Computed values

- tetragonal Sn₂GeSi [P-4m2], (001) biaxial strain, ε = -1%: GFN1-xTB (tight binding) V/N 27.7 Å^3/atom
- cubic WRu₂Zn [Fm-3m], at a pressure of 10 GPa: HISS V/N 13.3 Å^3/atom
- CaLa2Hg3 [P4/mmm]: HSE06 V/N 29.3 Å^3/atom
- orthorhombic CaYAgTe₃ [Cmcm]: PET-MAD-S 1.6 (machine-learned potential) V/N 29.7 Å^3/atom
- Cu4TiTe3S [Cm]: r2SCAN V/N 22.0 Å^3/atom
- monoclinic ZnCdHgAsI₃ [Pm]: LDA V/N 33.1 Å^3/atom
- PdAuIn2 [P4/mmm], at 10 GPa: r2SCAN-L V/N 17.7 Å^3/atom
- tetragonal CaPtN [P4₂/mmc]: PBEsol V/N 16.4 Å^3/atom
- Sr2Cu3Ge [R-3m]: optB88-vdW V/N 20.2 Å^3/atom
- tetragonal TaPt₂Ni [I4/mmm]: SevenNet-l3i5 (machine-learned potential) V/N 15.0 Å^3/atom
- cubic Sr₆ZrO₈ [Fm-3m], at a pressure of 8 GPa: rigid-ion Morse (force field) V/N 16.2 Å^3/atom
- tetragonal SrMgAg₅ [I-4m2], -1.5% [001] uniaxial strain: PET-OMAD-S (machine-learned potential) V/N 19.7 Å^3/atom
- orthorhombic iridium monoboride [Cmcm]: r2SCAN V/N 11.5 Å^3/atom
- rhombohedral TaWMoP₃ [R3]: GAM V/N 13.8 Å^3/atom
- rhombohedral scandium trichloride [R-3]: rVV10 V/N 25.7 Å^3/atom [lab value: volume = 26.11 Å³/atom (293 K, diffraction)]
- orthorhombic RuZn₃ [Pmmm]: r2SCAN V/N 13.7 Å^3/atom [lab value: RuZn3 (I4/mmm): volume = 13.80 Å³/atom (293 K, diffraction)]
- hcp nickel [P6₃/mmc]: HSE06 (remark: doubtful: the cell isn't fully relaxed) V/N 10.9 Å^3/atom [lab value: Ni (Fm-3m): volume = 10.94 Å³/atom (293 K, diffraction)]
- rhombohedral ZnBi₂ZrO₆ [R3]: TM V/N 13.6 Å^3/atom
- orthorhombic barium dioxide [Cmcm]: PBEsol V/N 19.9 Å^3/atom [lab value: BaO2 (I4/mmm): volume = 16.52 Å³/atom (diffraction)]
- rhombohedral Ti₂Pt₂GePb [R3m]: PBEsol V/N 18.8 Å^3/atom
- orthorhombic Mg₃ZnO₄ [Pmm2]: r2SCAN V/N 11.0 Å^3/atom
- Cr₂AlB₂ MAB phase: PBEsol V/N 9.2 Å^3/atom
- Zr3N2O3 [Cmcm]: r2SCAN V/N 14.3 Å^3/atom
- rhombohedral MoAl₅ [R-3c]: PBEsol V/N 15.2 Å^3/atom [lab value: volume = 15.47 Å³/atom (diffraction)]
- cubic CoMn [Pm-3m]: PBEsol V/N 11.1 Å^3/atom
- rhombohedral InGa₄AsP₄ [R3m]: HSE06 V/N 21.9 Å^3/atom
- chalcopyrite BeSiN2 [I-42d], -1% biaxial strain in the (110) plane: PBEsol V/N 8.2 Å^3/atom [lab value: unstrained BeSiN2 (Pna21): volume = 8.36 Å³/atom (diffraction)]
- orthorhombic germanium(IV) oxide [Ima2]: N12 V/N 19.9 Å^3/atom [lab value: GeO2 (P42/mnm): volume = 9.22 Å³/atom (diffraction)]
- tetragonal Zr₂AuGa [P4/mmm]: r2SCAN V/N 19.0 Å^3/atom
- tetragonal BeZnSe₂ [I-42d]: HSE06 V/N 19.9 Å^3/atom
- monoclinic Pt₅Sn [C2/m]: r2SCAN V/N 16.0 Å^3/atom
- cubic PtGaSi [F-43m]: r2SCAN+rVV10 V/N 16.5 Å^3/atom